Calculated properties

formula  symmetry  measured  functional  remark  result
LuZnFeO4  R3m  -  r²SCAN+U  -  largest atomic magnetic moment 3.86 Bohr magnetons; spontaneous magnetization 0.00 T; energy advantage of parallel spin alignment over the best alternative arrangement -178 meV per magnetic atom
Cs2CuMnS4  Fddd  -  GGA-PBE  -  largest atomic magnetic moment 1.71 Bohr magnetons; spontaneous magnetization 0.00 T; energy advantage of parallel spin alignment over the best alternative arrangement -12 meV per magnetic atom
tin tungstate (SnWO4)  I41md, No. 109  -  r²SCAN+U  -  largest atomic magnetic moment 0.97 Bohr magnetons; spontaneous magnetization 0.33 T; energy advantage of parallel spin alignment over the best alternative arrangement 4.7 meV per magnetic atom
V3Ir5  Cmmm, No. 65  -  GGA-PBE  -  largest atomic magnetic moment 0.27 Bohr magnetons; spontaneous magnetization 0.00 T; magnitude of the spin polarisation of the Fermi-level density of states 0.0 %; energy advantage of parallel spin alignment over the best alternative arrangement -1 meV per magnetic atom
K2CuFeF6  I4/mmm, No. 139  -  r²SCAN+U  the magnetic order is undecided  largest atomic magnetic moment 3.36 Bohr magnetons; spontaneous magnetization 0.00 T
SrCo3O6  C2221  -  r²SCAN+U  -  largest atomic magnetic moment 1.04 Bohr magnetons; spontaneous magnetization 0.00 T; energy advantage of parallel spin alignment over the best alternative arrangement -4 meV per magnetic atom
Sr2FeO4  I4/mmm  ordered moment 2.65 μB (for Fe, 1.8 K, neutron powder diffraction)  r²SCAN  the magnetic order is undecided  largest atomic magnetic moment 3.10 Bohr magnetons; spontaneous magnetization 0.48 T; magnitude of the spin polarisation of the Fermi-level density of states 32 %; energy advantage of parallel spin alignment over the best alternative arrangement 1 meV per magnetic atom
Co2Mn2O5(OH)3  Pm, No. 6  -  r²SCAN  -  largest atomic magnetic moment 3.19 Bohr magnetons; spontaneous magnetization 0.00 T; energy advantage of parallel spin alignment over the best alternative arrangement -41 meV per magnetic atom
FeAlO(PO4)  P21/c  -  r²SCAN+U  the magnetic order is undecided  largest atomic magnetic moment 3.41 Bohr magnetons; spontaneous magnetization 0.00 T; energy advantage of parallel spin alignment over the best alternative arrangement 0.0 meV per magnetic atom
Tl7Ni2F11  Cmmm, No. 65  -  r²SCAN+U  -  largest atomic magnetic moment 1.73 Bohr magnetons; spontaneous magnetization 0.00 T; energy advantage of parallel spin alignment over the best alternative arrangement -41 meV per magnetic atom
Ba8YNi  P-3m1, No. 164  -  r²SCAN  -  largest atomic magnetic moment 0.05 Bohr magnetons; spontaneous magnetization 0.01 T; magnitude of the spin polarisation of the Fermi-level density of states 14 %
SrCr2O4  P21/m, No. 11  -  r²SCAN+U  -  largest atomic magnetic moment 2.43 Bohr magnetons; spontaneous magnetization 0.00 T; energy advantage of parallel spin alignment over the best alternative arrangement -30 meV per magnetic atom
U3P2S  P-3m1, No. 164  -  r²SCAN  -  largest atomic magnetic moment 2.32 Bohr magnetons; spontaneous magnetization 0.69 T; magnitude of the spin polarisation of the Fermi-level density of states 10 %; energy advantage of parallel spin alignment over the best alternative arrangement 35 meV per magnetic atom
Li4CaEuPb2  P4/mmm, No. 123  -  r²SCAN  -  largest atomic magnetic moment 6.91 Bohr magnetons; spontaneous magnetization 0.00 T; magnitude of the spin polarisation of the Fermi-level density of states 0.0 %; energy advantage of parallel spin alignment over the best alternative arrangement -5 meV per magnetic atom
FeVO3(OH)  Cc  -  r²SCAN+U  -  largest atomic magnetic moment 3.91 Bohr magnetons; spontaneous magnetization 0.00 T; energy advantage of parallel spin alignment over the best alternative arrangement -87.4 meV per magnetic atom
infinite-layer SrFeO2  P4/mmm  ordered moment 3.6 μB (for Fe, at 10 K, by neutron diffraction, on a powder)  r²SCAN+U  -  largest atomic magnetic moment 3.38 Bohr magnetons; spontaneous magnetization 0.00 T; energy advantage of parallel spin alignment over the best alternative arrangement -130 meV per magnetic atom
FeRuO4  I41md, No. 109  -  r²SCAN+U  -  largest atomic magnetic moment 3.89 Bohr magnetons; spontaneous magnetization 0.00 T
LaCrSe3  Pnma, No. 62  -  GGA-PBE  -  largest atomic magnetic moment 2.76 Bohr magnetons; spontaneous magnetization 0.00 T; energy advantage of parallel spin alignment over the best alternative arrangement -12 meV per magnetic atom
CuScO3  R-3  -  r²SCAN  -  largest atomic magnetic moment 1.02 Bohr magnetons; spontaneous magnetization 0.00 T; energy advantage of parallel spin alignment over the best alternative arrangement -9 meV per magnetic atom
Na3Mn2Sb3O12  P2, No. 3  -  r²SCAN+U  the magnetic order is undecided  largest atomic magnetic moment 4.18 Bohr magnetons; spontaneous magnetization 0.09 T; energy advantage of parallel spin alignment over the best alternative arrangement -4 meV per magnetic atom
Ca2Ni3Mn2O12  P-1, No. 2  -  r²SCAN+U  -  largest atomic magnetic moment 2.51 Bohr magnetons; spontaneous magnetization 0.00 T; energy advantage of parallel spin alignment over the best alternative arrangement -4 meV per magnetic atom
CoCuSb2  P-3m1, No. 164  -  r²SCAN  the magnetic order is undecided  largest atomic magnetic moment 0.25 Bohr magnetons; spontaneous magnetization 0.04 T; magnitude of the spin polarisation of the Fermi-level density of states 19 %; energy advantage of parallel spin alignment over the best alternative arrangement 2 meV per magnetic atom
RbCoF4  P4/mbm  -  r²SCAN+U  -  largest atomic magnetic moment 3.09 Bohr magnetons; spontaneous magnetization 0.00 T; energy advantage of parallel spin alignment over the best alternative arrangement -83 meV per magnetic atom
TiNi6Al  P4/mmm, No. 123  -  r²SCAN  the magnetic order is undecided  largest atomic magnetic moment 0.20 Bohr magnetons; spontaneous magnetization 0.07 T; magnitude of the spin polarisation of the Fermi-level density of states 74 %; energy advantage of parallel spin alignment over the best alternative arrangement 4 meV per magnetic atom
Na6MnTe4  P63mc  -  r²SCAN  -  largest atomic magnetic moment 4.34 Bohr magnetons; spontaneous magnetization 0.00 T; energy advantage of parallel spin alignment over the best alternative arrangement -2 meV per magnetic atom
Mg2NiN2  I4/mmm, No. 139  -  GGA-PBE  -  largest atomic magnetic moment 0.88 Bohr magnetons; spontaneous magnetization 0.00 T; magnitude of the spin polarisation of the Fermi-level density of states 0.0 %; energy advantage of parallel spin alignment over the best alternative arrangement -94 meV per magnetic atom
GdCrO3  Cmcm  -  r²SCAN+U  -  largest atomic magnetic moment 6.84 Bohr magnetons; spontaneous magnetization 0.84 T; energy advantage of parallel spin alignment over the best alternative arrangement -16 meV per magnetic atom
CoMoCl5  C2221, No. 20  -  r²SCAN+U+rVV10  -  largest atomic magnetic moment 2.62 Bohr magnetons; spontaneous magnetization 0.00 T
NaMnRuBr6  P312, No. 149  -  r²SCAN+U+rVV10  the magnetic order is undecided  largest atomic magnetic moment 4.53 Bohr magnetons; spontaneous magnetization 0.00 T; energy advantage of parallel spin alignment over the best alternative arrangement -1 meV per magnetic atom
Mn5FeC3  P2/m, No. 10  -  r²SCAN  -  largest atomic magnetic moment 2.56 Bohr magnetons; spontaneous magnetization 1.92 T; magnitude of the spin polarisation of the Fermi-level density of states 22 %; energy advantage of parallel spin alignment over the best alternative arrangement 62 meV per magnetic atom
AgV2S4  C2/m  -  r²SCAN  the magnetic order is undecided  largest atomic magnetic moment 1.42 Bohr magnetons; spontaneous magnetization 0.27 T; magnitude of the spin polarisation of the Fermi-level density of states 100 %; energy advantage of parallel spin alignment over the best alternative arrangement 2 meV per magnetic atom
UCuPN  P4/nmm, No. 129  -  r²SCAN  -  largest atomic magnetic moment 1.06 Bohr magnetons; spontaneous magnetization 0.21 T; magnitude of the spin polarisation of the Fermi-level density of states 79 %; energy advantage of parallel spin alignment over the best alternative arrangement 35 meV per magnetic atom